compound & space group & case & theory & remark & computed band gap [eV] & experiment \\
\hline
Ga$_{2}$Al$_{2}$N$_{2}$PAs & Amm2 & ordered Amm2 structure with 67% unlike-atom pairs & DFT-PBEsol & - & 0.00 & - \\
C$_{6}$H$_{8}$B$_{2}$Te$_{4}$ & P-1 & - & MN15-L & - & 1.85 & - \\
UPdCu$_{4}$ intermetallic & F-43m & - & DFT-HSE06 & - & 0.46 & - \\
CdMnGe (cadmium manganese germanide) & P4/nmm & - & DFT-HSE06 & - & 0.00 & - \\
VBr$_{3}$ (vanadium bromide) & - & two-dimensional crystal, in the unit cell of VCl$_{3}$ & DFT-HSE06 & doubtful: the cells may be in different spin or electronic states, so their differences needn't come from the stated change & 2.20 & - \\
Hf$_{2}$PtSe$_{6}$ (hafnium platinum selenide) & R-3 & - & CAM-B3LYP & - & 3.82 & - \\
scheelite-type WBaO$_{4}$ & - & - & DFT-HSE06 & - & 6.35 & - \\
NbAs & I41md & +1.5% shear strain between [100] and [001] & r2SCAN+D3(BJ)-ATM+SOC & - & 0.00 & unstrained NbAs (I41md): band gap 0 eV (a metal, no gap) \\
In$_{5}$TlCu$_{2}$P$_{4}$S$_{4}$ & I-42m & - & DFT-HSE06 & - & 0.90 & - \\
V$_{2}$MoO$_{8}$ (vanadium molybdenum oxide) & Cmm2 & - & GW (G0W0@r2SCAN) & - & 2.04 & - \\
Mg2Cd5ZnO8 & P4mm & - & DFT-HSE06 & - & 0.00 & - \\
NaFeCr2O8 & C2/m & - & DFT-HSE06 & doubtful: two programs disagree under PBEsol & 2.72 & - \\